Computed values

Formula	Space group	Theory	Remark	Magnetization M [Bohr magnetons per atom]	measured
AuAsO₄	C2/c	DFT (r2SCAN)	-	0.00	-
double perovskite LiLa₂SbO₆	-	hybrid DFT (HSE06)	-	0.00	-
Ag₂MgScF₇	Imm2	DFT (r2SCAN)	-	0.00	-
Gd2HgO4	C2/m	hybrid DFT (HSE06)	the magnetic order is undecided	0.00	-
tetragonal LaC₂	I4/mmm	DFT (r2SCAN)	-	0.00	-
La₄Ni₃Pb₄	R3	DFT (r2SCAN)	-	0.00	-
K₂GeSe₃	P1̄	DFT (r2SCAN)	-	0.00	-
Mn₅SiC	Cmcm	DFT (r2SCAN)	-	0.76	Mn5SiC (Cmc21): net moment = 0.3 μB/atom (at 3 K, by magnetisation measurements, on a powder)